First-principles data

Crystal & Space group & System & Theory & Remark & Result & experiment \\
\hline
CrRhNi2 & F222 & +2.4% biaxial strain in the (001) plane, other dimensions held & PBEsol & doubtful: it relaxed to a cell whose proportions differ from the given one's by over 8% & reflectance at 589 nm 73.48 %; refractive index at 589 nm 3.425; extinction coefficient at 589 nm 5.664; refractive index at 193 nm 0.896; extinction coefficient at 193 nm 1.851 & - \\
trigonal Ba$_3$ZnTaNbO$_9$ & P3m1 & - & evGW0@r2SCAN & - & theoretical smallest direct gap 5.269 eV & - \\
cubic CuHf & Pm$\bar{3}$m & - & SevenNet-l3i5 (machine-learned potential) & - & shear modulus (Hill average) 33.64 GPa; Young's modulus (Hill average) 93.15 GPa; elastic constant C11 160.7 GPa; elastic constant C12 121.5 GPa; elastic constant C44 48.31 GPa; Poisson's ratio (Hill average) 0.385 & - \\
orthorhombic Ca$_4$TeSF$_4$ & Cmmm & uniaxially strained by +2.4% along [010] & PBEsol & - & volume 18 Å³ per atom & - \\
Sc2Fe2Al & Immm & - & PBEsol & - & lowest optical phonon at the zone centre (negative if imaginary) 167.6 cm⁻¹ & - \\
tetragonal RbNaLiNiO$_2$ & I$\bar{4}$m2 & - & PBEsol & - & lowest optical phonon at the zone centre (negative if imaginary) -140.7 cm⁻¹ & - \\
triclinic C$_6$H$_3$I$_2$NO$_3$ & P$\bar{1}$ & - & TASK & - & theoretical smallest direct gap 2.356 eV & - \\
orthorhombic ScCuAlSn & Pmmm & - & HSE12s & - & transverse speed of sound in a polycrystal 3.109 km/s; elastic Debye temperature 390.4 K & - \\
monoclinic Al$_3$In$_2$As$_2$Sb$_3$ & Cm & - & B1WC & - & theoretical band gap 1.3 eV & - \\
hexagonal Hf$_4$MgN$_2$O & P$\bar{6}$m2 & - & SevenNet-0 (machine-learned potential) & - & volume 15 Å³ per atom & - \\
orthorhombic Co$_6$PdCu & Pmm2 & - & EAM (force field) & - & volume 12 Å³ per atom & - \\
cubic TiCoNiZn & F$\bar{4}$3m & - & LDA & - & volume 12 Å³ per atom & - \\
tetragonal ordered AlTe$_{0.5}$S$_{0.5}$ & P4/mmm & - & WC & - & formation energy -0.4 eV per atom & - \\
trigonal PbCdSnSe$_3$ & P3m1 & - & PBEsol & - & volume 26 Å³ per atom & - \\
trigonal Au$_4$Ga$_3$Pb$_3$ & P3m1 & - & PBEsol & - & volume 23 Å³ per atom & - \\
monoclinic CuMgAlSe$_3$ & Cm & - & SG4 & without LO-TO splitting & highest zone-center phonon 379 cm⁻¹ & - \\
ZnY2Pd3 & P4/mmm & - & PET-OMat-S (machine-learned potential) & - & lowest optical phonon at the zone centre (negative if imaginary) 60.32 cm⁻¹ & - \\
C18H18Br2N2O2 & P-1 & at 2 GPa & HSE06+D3(BJ) & - & volume 9 Å³ per atom & C18H18Br2N2O2 (P-1) at ambient pressure: volume 10.70 Å³/atom (296 K, diffraction) \\
monoclinic Au$_2$HgGeS$_3$Se & Cm & - & HSE06 & doubtful: it relaxed to a cell whose proportions differ from the given one's by over 8% & volume 25 Å³ per atom & - \\
tetragonal TiAg & I4$_1$/amd & - & HSE06 & - & theoretical band gap 0.0 eV & - \\
orthorhombic AgPSe & Pnma & under biaxial strain of +1.6% in the (001) plane & HSE06 & - & density of states within about 0.4 eV of the Fermi level 0.071 states/eV per atom & - \\
C6H18BGaO & P21/c & at 0.5 GPa & rVV10 & - & volume 8 Å³ per atom & C6H18BGaO (P21/c) at ambient pressure: volume 9.26 Å³/atom (190 K, diffraction) \\
MgVN2 & R-3m & spins alternating (11-20) planes & HSE06 & doubtful: it includes the strain energy of another functional's geometry & energy relative to the ferromagnetic start 90.64 meV per V atom & - \\
cubic SrVO$_3$ & Pm$\bar{3}$m & uniaxially strained by +1% along [110] & PBEsol & doubtful & largest spin moment on one atom 0.255 μB & - \\
monoclinic CuAgC$_8$As$_6$ & Cm & - & LDA & doubtful: it includes the strain energy of another functional's geometry & formation energy 0.8 eV per atom & - \\
Mn5Co6Si & Immm & +4.5% biaxial strain in the (001) plane & SOGGA11 & - & magnetic moment 1.7 μB per atom & - \\
rhombohedral NaZn$_4$As$_3$ & R$\bar{3}$m & uniaxial strain ∥ [11$\bar{2}$0]: +1.6%, transverse dimensions constant & WC & - & density of states within about 0.2 eV of the Fermi level 0.024 states/eV per atom & - \\
PbHg3Te4 & Amm2 & Imm2 order & PBEsol & doubtful: a label or description may not fit the structure that was computed & density of states within about 0.4 eV of the Fermi level 0.236 states/eV per atom; energy relative to the Amm2 order 0.004 meV/atom & - \\
Mn$_2$AlB$_2$ MAB phase & - & - & HISS & - & theoretical band gap 0.0 eV & band gap 0 eV (metallic, no gap) \\
monoclinic ordered In$_{0.5}$Al$_{0.5}$S & C2/c & - & PBEsol & - & electron effective mass 0.19 electron masses & - \\
orthorhombic Y$_5$NbZn$_6$ & Immm & - & r2SCAN & - & volume 21 Å³ per atom & - \\
orthorhombic ordered Mg$_{0.4}$Zn$_{0.6}$Se & Imm2 & in the unit cell of Mg$_2$Zn$_3$S$_5$ & HSE06 & - & theoretical band gap 3.5 eV & - \\